Computed values

Task: estimate the r2SCAN+D4 result for CuTa2S4 (Pnma).
Answer: cell volume per atom 18 Å3/atom

Task: estimate the r2SCAN+rVV10 result for Li2SnSiS4 (No. 121).
Answer: cell volume per atom 20 Å3/atom

Q: What does r²SCAN give for double perovskite La2NiPtO6?
A: The cell volume per atom is 12 Å3/atom.

Task: estimate the r²SCAN result for strontium zinc oxide (SrZnO2) (No. 62).
Answer: cell volume per atom 14 Å3/atom
When it is measured, the volume is 13.90 Å³/atom (diffraction).

Q: What does HSE06+D3 give for gallium bismuth phosphide (Ga2BiP) (No. 122)?
A: The cell volume per atom is 24 Å3/atom.

Q: What does r²SCAN give for perovskite CaRhO3 (Pnma)?
A: The cell volume per atom is 11 Å3/atom.

Task: estimate the r²SCAN result for ScHfRh2 intermetallic (No. 225).
Answer: cell volume per atom 17 Å3/atom

Q: What does r2SCAN+rVV10 give for SrCaCu intermetallic (No. 63)?
A: The cell volume per atom is 33 Å3/atom.